Computed values

Q: What does r2SCAN meta-GGA give for Gd2Cu2In in P4/mbm, tetragonal?
A: The n(Gd 5d) per atom summed over filled states is 2.3, the occupied Gd 5d band center relative to the Fermi level is -2.15 eV, the n(Gd 4f) per atom summed over filled states is 7.0, the occupied Gd 4f band center relative to the Fermi level is -5.41 eV, the n(Cu 3d) per atom summed over filled states is 9.7 and the occupied Cu 3d band center relative to the Fermi level is -3.31 eV.

Q: What does r2SCAN meta-GGA give for ZnAl2 in Pnma, orthorhombic?
A: The n(Zn 3d) per atom summed over filled states is 9.9, the occupied Zn 3d band center relative to the Fermi level is -7.96 eV, the n(Al 3p) per atom summed over filled states is 2.4 and the occupied Al 3p band center relative to the Fermi level is -4.53 eV.

Q: What does r2SCAN meta-GGA give for Ce2YRu2 in C2/c, monoclinic?
A: The n(Ru 4d) per atom summed over filled states is 7.2 and the occupied Ru 4d band center relative to the Fermi level is -2.56 eV.

Task: estimate the r2SCAN+rVV10 result for C12H14O2 in P-1, triclinic.
Answer: conduction-band effective mass 3.90 m_0

Q: What does r2SCAN+U give for Mn3Cr4CmO12 in Im-3, cubic?
A: The fully spin-polarised energy range at the top of the valence band is 0.94 eV and the CBM offset between the two spin channels is 0.91 eV.

Q: What does r2SCAN meta-GGA give for K6BrF5 in C2/m, monoclinic?
A: The ⟨q_Bader⟩(K) is 0.86 e, the ⟨q_Bader⟩(Br) is -0.79 e and the ⟨q_Bader⟩(F) is -0.88 e.

Task: estimate the r2SCAN meta-GGA result for CmClF2 in Cmcm, orthorhombic.
Answer: density of states effective mass for electrons 12 m_0, effective density of states in the conduction band at 300 K 1e+21 cm⁻³, gap to the next-higher conduction band in the same spin channel 0.00 eV, energy separation to the opposite-spin conduction band minimum 1.34 eV, effective hole mass 4.0 m_0 and hole DOS effective mass 4.8 m_0

Task: estimate the r2SCAN meta-GGA result for Sc3IrGa5 in Amm2, orthorhombic.
Answer: Fermi-level density of states g(E_F) in the presence of SOC 0.32 per eV per atom

Q: What does HSE06 hybrid DFT give for FeSb2O4 in P42/m?
A: The computed band gap E_g is 1.45 eV.

Task: estimate the r2SCAN+rVV10 result for C8H4K2O4 in P2_1/c, monoclinic.
Answer: C44 9.4 GPa, C55 16.2 GPa, C66 5.7 GPa, C15 2.0 GPa, C25 -2.6 GPa and C35 -8.3 GPa

Q: What does r2SCAN meta-GGA give for BaRu2Ge2 in Fddd?
A: The Ba 5d projected DOS at the Fermi level (states/eV per Ba atom) is 0.15, the Ru 4d projected DOS at the Fermi level (states/eV per Ru atom) is 0.39, the Ge 4s projected DOS at the Fermi level (states/eV per Ge atom) is 0.013 and the Ge 4p projected DOS at the Fermi level (states/eV per Ge atom) is 0.15.

Q: What does r2SCAN meta-GGA give for RhTi4S8 in C2/m, monoclinic?
A: The shortest Ti–S bond length is 2.38 angstrom and the shortest Rh–S bond length is 2.42 angstrom.

Task: estimate the r2SCAN+rVV10 result for Ba2GaGeN in P2_1/m, monoclinic.
Answer: mean atomic volume 26.6 Å³ per atom
In the lab, it shows a volume of 26.90 Å³/atom (diffraction).

Q: What does r2SCAN+rVV10 give for C8H16HgN6S2 in C2/c, monoclinic?
A: The mean Bader basin volume V_Bader of Hg is 23.9 Å^3, the mean Bader basin volume V_Bader of C is 9.4 Å^3, the mean Bader basin volume V_Bader of N is 17.0 Å^3, the mean Bader basin volume V_Bader of H is 5.9 Å^3 and the mean Bader basin volume V_Bader of S is 29.2 Å^3.

Task: estimate the r2SCAN meta-GGA result for CoPdPt4 in P4/mmm.
Answer: magnetization M 0.61 μB per atom

Q: What does r2SCAN meta-GGA give for Y4ZnSe3 in Pm-3m, cubic?
A: The Drude plasma energy ħΩ_p is 2.75 eV, the root mean square (RMS) electron velocity on the Fermi surface is 3.64 ×10⁵ m/s and the figure of merit ρ_0λ is 27.1 ×10⁻¹⁶ Ω m².